DFT results

wittichenite BiCu$_{3}$S$_{3}$ was studied in LAK, where its energy of formation equals -0.33 eV/atom. In the lab, it shows a formation enthalpy of -209.9 kJ/mol (298 K, EMF). Within PBE+D3, Ba$_{6}$BiB$_{3}$S$_{12}$ in P2$_{1}$/c, #14 is found to have a volume of 24.9 Å³/atom. Experiment gives Ba6BiB3S12 (P21/c) a volume of 25.68 Å³/atom (293 K, diffraction). Tl$_{2}$Hg$_{3}$Se$_{4}$ in C2/c, #15 was studied in r²SCAN, where its energy of formation equals -0.35 eV/atom. Within AM05, zinc blende aluminum arsenide in F-43m, #216 is found to have a bulk modulus of 71 GPa. As measured, it has a bulk modulus of 74 GPa (zincblende). Within RPBE, rock salt barium sulfide in Fm-3m, #225 is found to have an elastic constant C33 of 76.4 GPa, an elastic constant C44 of 18.9 GPa and an elastic constant C66 of 18.9 GPa. hexagonal phosphorus pentoxide in R3c, #161 (geometry: r2SCAN-rVV10) was studied in diffusion Monte Carlo, where its cohesive energy equals 5.01 eV per atom. Experimentally, it has a cohesive energy of 4.9512 eV per atom (hexagonal, 0 K). Within HSEsol, potassium hexaboride in Pm-3m, #221 is found to have a lattice constant a of 4.190 Å. Experimentally, KB6 (Pm-3m) has a = 4.232 Å. Within SCAN, γ-copper(I) bromide in F-43m, #216 is found to have an isotropic shear modulus of 12.3 GPa, an isotropic Young's modulus of 34.1 GPa, an isotropic Poisson's ratio of 0.387, an elastic constant C11 of 58.9 GPa, an elastic constant C12 of 45.9 GPa and an elastic constant C13 of 45.9 GPa. In experiments on it, the C11 is 43.5 GPa and the C12 is 34.9 GPa. Within r²SCAN, silver orthovanadate in C2/c, #15 is found to have a volume of 14.5 Å³/atom. Measurements on it find a volume of 14.58 Å³/atom (100 K, diffraction). Within vdW-DF3-opt2, Os2Si3 in Pbcn is found to have a volume of 14.1 Å³/atom. As measured, Os2Si3 (Pbcn) has a volume of 13.74 Å³/atom (diffraction). Within HSE06, calcite-type GaBO3 in R-3c is found to have an energy of formation of -2.22 eV/atom. Within revPBE, orthorhombic chrome carbide is found to have an isotropic shear modulus of 166 GPa, an isotropic Young's modulus of 422 GPa, an isotropic Poisson's ratio of 0.272, an elastic constant C11 of 470 GPa, an elastic constant C12 of 211 GPa and an elastic constant C13 of 222 GPa. When Cr3C2 (Pnma) is measured, the shear modulus is 182 GPa (polycrystal, ultrasonic interferometry), the Young's modulus is 400 GPa and the Poisson's ratio is 0.22 (orthorhombic). zinc-blende CdS in F-43m was studied in AM05, where its longitudinal speed of sound equals 4.16 km/s, its transverse speed of sound equals 1.98 km/s and its Debye temperature equals 224 K. In the lab, CdS (P63mc) shows a longitudinal speed of sound of 4.5 km/s (300 K). In the lab, CdS (hexagonal, class 6mm, P63mc) shows a transverse speed of sound of 1800 m/s, or 1.8 km/s (piezoelectrically stiffened shear mode v4D). In the lab, CdS (wurtzite, P63mc) shows a Debye temperature of 219 K (0 K). Within r²SCAN0, EuZn2P2 in P-3m1 is found to have a theoretical least direct gap of 2.32 eV. TiNiSb in F-43m, #216 was studied in OFR2, where its spin moment of Ti equals 0.00 μB. gamma′-tetrairon nitride was studied in r²SCAN, where its net moment equals 2.18 μB/atom. Measurements on it find a saturation moment per atom of 1.74 μB (γ' perovskite-type, powder, 80 K, saturation magnetization). CsPbI$_{2}$Br in Pnma, #62 (geometry: r2SCAN-rVV10) was studied in CAM-B3LYP, where its theoretical band gap equals 4.74 eV. delafossite silver indium oxide in R-3m, #166 was studied in rev-vdW-DF2, where its lattice constant a equals 3.305 Å and its lattice constant c equals 18.993 Å. Experiment gives it a = 3.277, c = 18.887 Å (3-layer polytype, powder XRD). huanzalaite (magnesium tungstate) was studied in vdW-DF3-opt2, where its energy of formation equals -2.64 eV/atom. In experiments on MgWO4 (P2/c), the formation enthalpy is -345.2 kcal/mol, or -2.495 eV/atom (298 K). Within AM05, thallium arsenic selenide in R3m, #160 is found to have a theoretical least direct gap of 0.58 eV. In experiments on it, the band gap is 1.3 eV. Within revPBE+D3, magnetite (iron(II,III) oxide) (remark: D3 may have made this false) is found to have a lattice constant a of 8.358 Å. Experiment gives Fe3O4 (Fd-3m) a = 8.381 Å (14 K, diffraction). Within r²SCAN+rVV10, cubic yttrium oxide in Ia-3, #206 is found to have a bulk modulus of 152 GPa. When Y2O3 (Ia-3) is measured, the bulk modulus is 145 GPa. Sr$_{3}$Cr$_{2}$O$_{8}$ in R-3m, #166 was studied in r²SCAN+U, where its volume equals 13.8 Å³/atom. Experiment gives it a volume of 13.89 Å³/atom (diffraction). Within optB88-vdW, niobium triselenide in P2$_{1}$/m, #11 is found to have a net moment of 0.00 μB/atom. barium manganite in P6$_{3}$mc, #186 was studied in revTPSS, where its volume equals 13.4 Å³/atom. Measurements on BaMnO3 (P63/mmc) find a volume of 13.03 Å³/atom (diffraction). Within PET-MAD, harmonic, on a structure that the potential relaxed and DFT didn't, rock-salt LaS in Fm-3m (remark: without LO-TO splitting) is found to have a top optical phonon of 236 cm-1. Within HSE06+D3, neodymium hexaboride in Pm-3m, #221 is found to have an energy of formation of -0.55 eV/atom. Experiment gives it a formation enthalpy of -327 kJ/mol (at 298 K). Within BEEF-vdW, Ce3Pd3Bi4 in I-43d is found to have a volume of 26.3 Å³/atom. Within GGA-PBE, θ-copper dialuminide in I4/mcm, #140 is found to have an elastic constant C33 of 175 GPa, an elastic constant C44 of 26.5 GPa and an elastic constant C66 of 41.9 GPa. scheelite SrWO4 in I41/a was studied in r²SCAN0, where its electronic permittivity equals 3.14. CsNbB$_{2}$O$_{6}$ in Pmn2$_{1}$, #31 was studied in HSEsol, where its theoretical band gap equals 4.88 eV. LuNi in Pnma, #62 was studied in r²SCAN+rVV10, where its volume equals 18.1 Å³/atom.